wurtzite BP in P63mc by HSEsol -> theoretical minimum direct band gap 3.599 eV [experiment: BP (F-43m): smallest direct gap = 4.25 eV (film, photo- and electroreflectance)]
rhombohedral tungsten disulfide by PBE+D3(BJ) -> ρ_calc 7.905 g/cm^3, average nearest-neighbor distance 2.407 Å, a 3.157 Å, cell length c 18.10 Å, minimum nearest-neighbour distance for W 2.407 Å [experiment: density = 7.73 g/cm³ (3R), a = 3.162, c = 18.35 Å (3R)]
Ta2NaO5 in Pmmn, on the lattice of NaV2O5 by PBEsol -> DOS within ~0.4 eV of EF 0.221 states/eV per atom
BiSbTe3 in Immm by r2SCAN -> cell volume per atom 32.9 Å³ per atom
CaBaF4 in R-3m, +1.5% biaxial strain in the (11-20) plane, other dimensions held by PBEsol (remark: doubtful) -> hole effective mass (harmonic mean over directions) 3.609 mₑ
HfGeSi4N8 in I-4 by GFN1-xTB (tight binding) -> cell volume per atom 11.3 Å³ per atom
GaTi6Sb in P-6m2 by PBEsol -> DOS within ~0.2 eV of EF 1.022 states/eV per atom
InScY2N4 in Cccm by PBE -> cell volume per atom 13.6 Å³ per atom
InAl3P4 in P-43m, -0.5% uniaxial strain along [001] by PBE+D3(BJ) -> strain energy Es 0.126 meV per atom, longitudinal stress in uniaxial tension (+) or compression (−) -0.375 GPa
HgZn2Sn3P6 in P-4m2, -1.5% biaxial strain in the (001) plane by PBE -> cell volume per atom 23.8 Å³ per atom
GaInPAs in Cm by PBE -> a 13.69 Å, b 4.126 Å, cell length c 7.181 Å, ρ_calc 4.826 g/cm^3, average nearest-neighbor distance 2.472 Å, β (conventional cell) 99.81 °
Cu3Co2 in R-3m by MEAM (force field) -> cell volume per atom 11.6 Å³ per atom
Ta2SrLi2O7 in I4/mmm, +1.2% biaxial strain in the (001) plane by PBE -> cell volume per atom 12.3 Å³ per atom [experiment: unstrained Ta2SrLi2O7 (I4/mmm): volume = 11.83 Å³/atom (diffraction)]
rubidium bromide in Pm-3m, +1% biaxial strain in the (001) plane by HSE06@PBE -> theoretical minimum direct band gap 5.689 eV [experiment: unstrained RbBr (NaCl structure, Fm-3m): band gap = 7.2 eV]
HfSSe in Pm by GLLB-SC -> theoretical bandgap energy 0.99 eV
Cu4O3 in I4_1/amd, -4.5% biaxial strain in the (001) plane by PBE -> DOS within ~0.4 eV of EF 0.443 states/eV per atom, spin polarization around the Fermi energy 5.29 %, max. atomic spin moment ms 0.287 μB, strain energy Es 19.21 meV per atom, mean biaxial stress (tension positive) -5.401 GPa [experiment: Cu4O3 (I41/amd): ordered moment = 0.46 μB (for Cu, on Cu²⁺, the only magnetic site, by neutron diffraction, on a natural single crystal)]
δ-SnAu, +2% uniaxial strain along [11-20], other dimensions held by PET-MAD-S 1.6 (machine-learned potential) (remark: without LO-TO splitting) -> maximum zone-center phonon frequency (no LO-TO splitting) 156 cm^-1
chalcopyrite magnesium silicon phosphide in I-42d by LDA -> theoretical bandgap energy 1.29 eV [experiment: band gap = 2.03 eV (chalcopyrite, 298 K, pseudodirect, E perpendicular to c, photoconductivity)]
Ni2PtIrSi4 in Pm, +2% biaxial strain in the (100) plane, other dimensions held by PBE -> DOS within ~0.2 eV of EF 0.312 states/eV per atom, strain energy Es 12.46 meV per atom, mean biaxial stress (tension positive) 7.019 GPa
galena (lead sulfide) in Fm-3m, +1% uniaxial strain along [110] by PBEsol (remark: doubtful: the gap is so narrow that the bands may be crossed or inverted) -> theoretical minimum direct band gap 0.199 eV [experiment: unstrained PbS (rocksalt, Fm-3m): smallest direct gap = 0.41 eV (300 K)]
NiPdBa2F9 in P2_1 by r2SCAN -> max. atomic spin moment ms 1.740 μB
TiZr3HfN5 in Cm by PET-MAD-S 1.6 (machine-learned potential) -> formation enthalpy -1.95 eV atom⁻¹
CuAu-type GaInP2 by PBE -> theoretical bandgap energy 0.99 eV [experiment: Ga0.5In0.5P (alloy, F-43m): band gap = 1.98 eV]
RbCsF2 in P4/mmm by PBEsol (remark: without LO-TO splitting) -> maximum zone-center phonon frequency (no LO-TO splitting) 172 cm^-1